- Ge1 Mo1 Si2 Ti4 [Imm2], +1.2% equibiaxial strain in (001): DFT (PBEsol) calculated electronic band gap 0.00 eV
- Nb7 Ta2 [C2/m], at 8 gigapascals: HSE06 hybrid DFT calculated electronic band gap 0.00 eV
- corundum-type indium sesquioxide, shear strain of +2.25% between the [0001] and [1-100] directions: HSE06 hybrid DFT calculated electronic band gap 2.74 eV [expt.: unstrained In2O3 (corundum type, R-3c): band gap 3.0 eV (approximate)]
- In9 Ir2 Sr1 [P6/mmm]: vdW-DF-cx calculated electronic band gap 0.00 eV
- Ag3 Hf1 Rh8 [P3m1]: HSE06 hybrid DFT calculated electronic band gap 0.00 eV
- Cu1 Mn1 O2 [P-1], +1% axial strain in the [100] direction: PBEsol+U calculated electronic band gap 1.00 eV
- Ca2 Ge2 P2 Pd1 Rh3 [C2]: HSE06 hybrid DFT calculated electronic band gap 0.00 eV
- Pd12 Sc3 Ti1 [P-3m1]: HSE06 hybrid DFT calculated electronic band gap 0.00 eV
- Ag1 Al2 La1 Pt2 [P-3m1]: LAK calculated electronic band gap 0.00 eV
- La4 Sb1 Sn1 Te2 [P2/m], at the lattice parameters of La₄SnAsTe₂: DFT-LDA calculated electronic band gap 0.00 eV
- Mo8 V1 [I4/mmm]: DFT (PBEsol) calculated electronic band gap 0.00 eV
- L21 TaCo₂Al, +1% equibiaxial strain in (110): PBEsol+DMFT calculated electronic band gap 0.00 eV
- Co1 Ta1 [P4/mmm]: DFT (PBEsol) (remark: not the ground state) calculated electronic band gap 0.00 eV
- B2 rhodium aluminide [Pm-3m], -2% equibiaxial strain in (110): PBEsol+DMFT calculated electronic band gap 0.00 eV
- Ti2Zr2CN3 [R-3m]: vdW-DF-cx calculated electronic band gap 0.00 eV
- ordered In₀.₂₅Sc₀.₇₅N [R3m], +3.6% biaxial strain parallel to (0001), zero out-of-plane strain: GW (G₀W₀@r²SCAN) calculated electronic band gap 2.38 eV
- ordered Al₀.₅Ga₁.₅Sn₂O₇ [P1], at the lattice parameters of AlGa₃Ge₄O₁₄: HSE12s (remark: doubtful: a control may not isolate what it is meant to, or may not be quite as described) calculated electronic band gap 3.34 eV
- Ti4Rh4AsP3 [P-43m]: DFT-LDA calculated electronic band gap 0.78 eV
- ordered Cd₀.₅Hg₀.₅S [P2₁/m]: HSEsol calculated electronic band gap 1.37 eV
- ordered GaTe₀.₅S₀.₅ [P3m1], P3m1 configuration, 17% heteroatomic pairs: HSE06+D3 calculated electronic band gap 0.77 eV
- H2 S1 Se3 V2 [R3m]: DFT-LDA calculated electronic band gap 0.94 eV
- Ga2 Rh1 [P4/mmm], at the lattice parameters of CoGa₂: HSE06 hybrid DFT calculated electronic band gap 0.00 eV
- Ag1 Cl2 F4 Fr1 Sn1 [C2], +1.6% biaxial strain parallel to (001), zero out-of-plane strain: HSE06 hybrid DFT calculated electronic band gap 4.39 eV
- bcc gallium [Im-3m]: HSE03 calculated electronic band gap 0.00 eV [expt.: Ga (Cmce): band gap 0 eV (a metal, no gap)]
- CH₄N₂O [P-42₁m], at 3 gigapascals: optB88-vdW calculated electronic band gap 5.24 eV [expt.: CH4N2O (P-421m) at ambient pressure: optical gap 6.18 eV (optical data)]
- Mg3 S2 Te1 [P-3m1]: r2SCAN meta-GGA (remark: doubtful) calculated electronic band gap 0.67 eV
- Cd6 S2 Se3 Te1 [Cm], -1.6% equibiaxial strain in (001): DFT (PBEsol) calculated electronic band gap 0.21 eV
- Ga5 In1 P2 Sb4 [P3m1], at 4 gigapascals: MS2 calculated electronic band gap 0.00 eV
- Ir1 Ru7 [P4/mmm]: r2SCAN meta-GGA calculated electronic band gap 0.00 eV
- plutonium(III) oxysulfide [P-3m1], +1.6% axial strain in the [0001] direction: HSE06 hybrid DFT calculated electronic band gap 0.76 eV
- Hg3CdS4 [P-43m]: GW (G₀W₀@HSE06) calculated electronic band gap 0.70 eV
- C₁₀H₄Cl₅NO₂S [P-1], -3% axial strain in the [001] direction: BEEF-vdW calculated electronic band gap 2.17 eV